Calculated properties

## Sn<sub>3</sub>GeO<sub>8</sub> [C2/m]
optB88-vdW results
computed lowest direct bandgap: 1.108 eV

## CdAlSbSe [R3m], -3% biaxial strain in the (0001) plane
evGW0@r2SCAN results
computed lowest direct bandgap: 1.432 eV

## CaZnGeSe<sub>4</sub> [I-4]
DSH results
computed lowest direct bandgap: 3.458 eV

## Hg<sub>3</sub>In<sub>3</sub>As<sub>2</sub>PSe<sub>3</sub> [Cm]
HISS+SOC results
computed lowest direct bandgap: 0.601 eV

## Hf<sub>3</sub>Pt<sub>2</sub>SSe<sub>9</sub> [P3m1], constrained to the Hf<sub>3</sub>Zr<sub>2</sub>SSe<sub>9</sub> lattice
hybrid DFT (HSE06) results
computed lowest direct bandgap: 1.732 eV

## CsKLi<sub>2</sub>Te<sub>2</sub> [P-3m1]
DFT (LDA) results
computed lowest direct bandgap: 2.292 eV

## Mg5SSe4 [I4/mmm], +1.5% biaxial strain in the (001) plane, other dimensions held
DFT (PBEsol) results
computed lowest direct bandgap: 1.957 eV

## HgZnSe<sub>2</sub> [Cm], P = 4 GPa
evGW@r2SCAN results
computed lowest direct bandgap: 1.101 eV

## AgCuAl<sub>2</sub>Te<sub>4</sub> [I-4], ε<sub>biax</sub> = +2% in the (100) plane
CAM-B3LYP results
computed lowest direct bandgap: 4.391 eV

## In<sub>2</sub>Al<sub>5</sub>As<sub>7</sub> [I-4m2]
hybrid DFT (HSE06) results
computed lowest direct bandgap: 1.891 eV

## ZnO [P63mc], -1% biaxial strain in the (11-20) plane
r2SCAN+D4 results
computed lowest direct bandgap: 1.169 eV
experimental value: unstrained ZnO (wurtzite, P63mc): band gap = 3.2 eV

## MgSrZn<sub>2</sub>O<sub>4</sub> [I-42m]
DD-PBE0 results
computed lowest direct bandgap: 3.804 eV

## SbP3O4F4 [P1]
DD-PBE0+SOC results
computed lowest direct bandgap: 5.670 eV

## W<sub>4</sub>SeTe<sub>7</sub> [Cm], under uniaxial strain of +1.6% in the [001] direction
hybrid DFT (HSE06) results
computed lowest direct bandgap: 1.175 eV

## Ba<sub>2</sub>GaTaO<sub>6</sub> [Fm-3m]
DFT (PBEsol) results
computed lowest direct bandgap: 3.943 eV

## Sn<sub>3</sub>SeS<sub>5</sub> [R3], under uniaxial strain of -0.75% in the [11-20] direction
HSE06+D3(BJ) results
computed lowest direct bandgap: 2.176 eV
strain energy per atom: 0.503 meV per atom
stress along the uniaxial loading direction (positive for tension): -0.976 GPa

## alpha-SnS, +2% [001] uniaxial strain, lateral dimensions fixed
hybrid DFT (HSE06) results
computed lowest direct bandgap: 1.831 eV
experimental value: unstrained SnS (orthorhombic, Pnma): smallest direct gap = 1.3 eV (bulk)

## GaAlAsSb [P3m1], at 4 GPa
hybrid DFT (HSE06) results
computed lowest direct bandgap: 1.068 eV

## Ga<sub>3</sub>PAsSb [Cm]
evGW0@r2SCAN results
computed lowest direct bandgap: 1.441 eV

## wurtzite ZnS [P63mc], +1% biaxial strain in the (10-10) plane
vdW-DF2 results
computed lowest direct bandgap: 1.477 eV
experimental value: unstrained ZnS (2H, P63mc): band gap = 3.91 eV (2 K, gap at Gamma)

## RbAsTe2 [R3m]
DFT (r2SCAN) results
computed lowest direct bandgap: 1.315 eV

## LaHS<sub>2</sub> [P2<sub>1</sub>/m], under uniaxial strain of -2% in the [100] direction
DFT (PBEsol) results
computed lowest direct bandgap: 2.267 eV

## HfO2 [Pmn21], +3.38% shear strain between [100] and [010]
HISS+SOC results
computed lowest direct bandgap: 6.509 eV
experimental value: unstrained HfO2 (monoclinic, P21/c): smallest direct gap = 5.61 eV (powder, 300 K, diffuse reflectance)

## Cd<sub>5</sub>S<sub>4</sub>Te [R3m]
M08-SO results
computed lowest direct bandgap: 2.160 eV
experimental value: CdS0.8Te0.2 (alloy, wurtzite, P63mc): optical gap = 2.0 eV (film, direct allowed transition, optical transmission)

## BaGeS<sub>2</sub> [Pm]
hybrid DFT (HSE06) results
computed lowest direct bandgap: 1.634 eV

## FrK<sub>2</sub>F<sub>3</sub> [P-3m1]
DD-RSH-CAM results
computed lowest direct bandgap: 11.02 eV

## Pb<sub>3</sub>SnSTe<sub>3</sub> [R3m]
r2SCAN+rVV10 results
computed lowest direct bandgap: 0.627 eV

## InAlN<sub>2</sub> [Pmc2<sub>1</sub>], ε<sub>biax</sub> = -2.4% in the (010) plane, all other strains zero
hybrid DFT (HSE06) results
computed lowest direct bandgap: 2.744 eV
experimental value: Al0.5In0.5N (alloy, wurtzite, P63mc): optical gap = 2.56 eV (film, sputtered on sapphire, degenerate n-type 10^20-10^21 cm-3, Burstein-Moss shifted)

## Ba<sub>4</sub>N<sub>2</sub>HBr [R-3m], ε<sub>biax</sub> = +1.5% in the (0001) plane, all other strains zero
DFT (PBEsol) results
computed lowest direct bandgap: 1.076 eV

## Sr<sub>4</sub>Se<sub>2</sub>BrCl<sub>3</sub> [Cm]
HISS results
computed lowest direct bandgap: 4.877 eV

## Sr<sub>2</sub>ScNbO<sub>6</sub> [C2/m], [001], [010] shear strain component = +2.4%
hybrid DFT (HSE06) results
computed lowest direct bandgap: 4.588 eV

## SnZrS3Se [Cm]
HSE06+D3(BJ) results
computed lowest direct bandgap: 1.249 eV